C22H36MnN6O12 [P-1] | r2SCAN+rVV10 | average volume per atom 8.5 Å^3/atom
Ca3 Mn1 S8 Y3 [R-3m] | r2SCAN meta-GGA | average volume per atom 23.0 Å^3/atom
Al1 As4 Ga2 Zn1 [I-42m] | r2SCAN meta-GGA | average volume per atom 22.6 Å^3/atom
Pt2 S3 Sr1 [P41212] | r2SCAN meta-GGA | average volume per atom 23.1 Å^3/atom
Cu1 Ga2 Te4 [I-42m] | r2SCAN+rVV10 | average volume per atom 28.7 Å^3/atom
Au2 Ba2 Ga1 [C2/m] | r2SCAN meta-GGA | average volume per atom 31.0 Å^3/atom
N1 Sc2 Zn1 [Cmcm] | r2SCAN meta-GGA | average volume per atom 15.1 Å^3/atom
B36 C1 Mg3 Si9 [R3m] | r2SCAN meta-GGA | average volume per atom 9.8 Å^3/atom
Sm3Ir2Si2 [Cmcm] | r2SCAN meta-GGA | average volume per atom 20.8 Å^3/atom; vs measured: volume = 20.58 Å³/atom (diffraction)
Co2 Mg3 Si1 [Fd-3m] | r2SCAN meta-GGA | average volume per atom 14.9 Å^3/atom
Ce1 In1 Ra3 S6 [R-3c] | r2SCAN+rVV10 | average volume per atom 28.6 Å^3/atom
C12H13N7O3 [P-1] | r2SCAN+rVV10 | average volume per atom 8.9 Å^3/atom
Bi1 Cu2 O6 V1 [P-1] | r2SCAN meta-GGA | average volume per atom 12.7 Å^3/atom
Fe2Ni [Immm] | r2SCAN meta-GGA | average volume per atom 11.6 Å^3/atom
Co4 In1 Mn1 [F-43m] | r2SCAN meta-GGA | average volume per atom 13.0 Å^3/atom
V2Co2Ni5 [P-1] | r2SCAN meta-GGA | average volume per atom 11.0 Å^3/atom
Cs5 Fe1 O4 [P21/c] | r2SCAN+U+rVV10 | average volume per atom 25.6 Å^3/atom
Y2Fe2Rh2IrB4 [Fmmm] | r2SCAN meta-GGA | average volume per atom 13.2 Å^3/atom
B4 La5 Rh15 [P4/mmm] | r2SCAN meta-GGA | average volume per atom 15.8 Å^3/atom
Ba2 Te7 Ti1 U1 [Pnma] | r2SCAN+rVV10 | average volume per atom 33.3 Å^3/atom
Co2 Ga5 Hf1 [I4/mmm] | r2SCAN meta-GGA | average volume per atom 14.2 Å^3/atom
Br4 Cs2 F2 Th1 [C2/m] | r2SCAN+rVV10 | average volume per atom 33.3 Å^3/atom
Ac1 Cd1 [Pm-3m] | r2SCAN meta-GGA | average volume per atom 33.8 Å^3/atom
Al2 Au3 [Pnma] | r2SCAN meta-GGA | average volume per atom 17.5 Å^3/atom